Simulation summary

formula & symmetry & case & theory & remark & result & lab value \\
\hline
Hf4PtCd & C2/m & - & TPSS & doubtful: it includes the strain energy of another functional's geometry & formation energy -0.39 eV/atom & - \\
InAlO3 & R32, #155 & - & DFT-PBE & doubtful: it includes the strain energy of another functional's geometry & formation energy -2.17 eV/atom & - \\
elemental thallium (Tl) & P63/mmc, #194 & +0.5% (0001) biaxial strain & DFT-PBEsol & doubtful: the k-mesh, or the interpolation on it, may be too coarse; without LO-TO splitting & highest zone-center phonon frequency 87 cm-1 & - \\
Ge2SiN4 & Cc, #9 & at 8 GPa & PBE+D3(BJ) & doubtful & hole mass (harmonic mean over directions) 1.299 m_e & - \\
Al8P3NAs4 & R3m, #160 & - & MACE-MPA-0 (machine-learned potential) & - & bulk modulus 87 GPa & - \\
RbLaO2 & R-3m, #166 & - & HSE06@PBE & - & calculated band gap 4.88 eV & - \\
W2F5 & C2/c, #15 & - & DFT (LDA) & - & mean distance from the W site to its first shell of neighbours 2.021 Å & - \\
Ge2V2Te5 & P-3m1, #164 & at the lattice parameters of Ge2Sb2Te5 & rev-vdW-DF2 & - & mean distance to the nearest neighbour 2.883 Å; mean distance from the V site to its 6 nearest neighbours 2.864 Å & - \\
lithium gallium disulfide (LiGaS2) & Pmmm, #47 & at the lattice parameters of LiAlS2 & PET-OMAD-S (machine-learned potential) & without LO-TO splitting & highest zone-center phonon frequency 352 cm-1 & - \\
TaSi5C3Ge3 & Cm, #8 & - & DFT (LDA) & doubtful: it includes the strain energy of another functional's geometry & formation energy 0.21 eV/atom & - \\
MnNiVO4 & Cmcm, #63 & - & PBE+U & - & net magnetic moment 0.57 μB/atom & - \\
LaTiTaO6 & Pna21, #33 & - & TPSS & doubtful & mean electron effective mass 2.16 m_e & - \\
Ba2F3Cl & R3m, #160 & - & SevenNet-0 (machine-learned potential) & without LO-TO splitting & highest zone-center phonon frequency 285 cm-1 & - \\
NaAgCl2 & P-3m1, #164 & - & DFT-PBEsol & - & mean electron effective mass 0.39 m_e & - \\
silicon(IV) oxide (SiO2) & P6522, #179 & +1.5% [0001] uniaxial strain & DFT-PBE & - & volume 18.5 Å³/atom & unstrained SiO2 (P3121): volume 12.58 Å³/atom (diffraction) \\
rock-salt vanadium(III) nitride & - & - & DFT-PBE & - & volume 8.8 Å³/atom & volume 8.77 Å³/atom (diffraction) \\
TaW7 & C2/m, #12 & -0.75% (001) biaxial strain & DFT-PBE & - & volume 16.1 Å³/atom & - \\
Li6Hf2O7 & C2/c & +1.2% uniaxial strain along [100] & DFT-PBE & - & hole mass (harmonic mean over directions) 1.226 m_e; energy relative to the unstrained cell 0.788 meV/atom; uniaxial stress, positive in tension 2.250 GPa & - \\
In3AlP3As & P3m1, #156 & +1.5% [0001] uniaxial strain & DFT-PBEsol & - & hole mass (harmonic mean over directions) 0.135 m_e; energy relative to the unstrained cell 2.027 meV/atom; uniaxial stress, positive in tension 1.772 GPa & - \\
In4Ga2NSb5 & P3m1, #156 & - & MACE-MPA-0 (machine-learned potential) & - & volume 30.7 Å³/atom & - \\
AgIn & P-6m2 & +1% biaxial strain in the (11-20) plane & DFT-PBE & - & density of states within about 0.2 eV of the Fermi level 0.301 states/eV per atom; mean Fermi velocity 11.47 10⁵ m/s; mean in-plane stress, positive in tension -0.049 GPa & - \\
rubidium trifluorocadmate (RbCdF3) & Pm-3m, #221 & -2.25% (110) biaxial strain & CHGNet 0.3.0+D3(BJ) (machine-learned potential) & - & volume 17.5 Å³/atom & - \\
BiTlTe2 & I4/mcm & - & DFT-PBEsol & - & volume 33.2 Å³/atom & - \\
V3PdCd8 & P4/mmm, #123 & - & optB86b-vdW & not the ground state; doubtful: it includes the strain energy of another functional's geometry & formation energy 0.20 eV/atom & - \\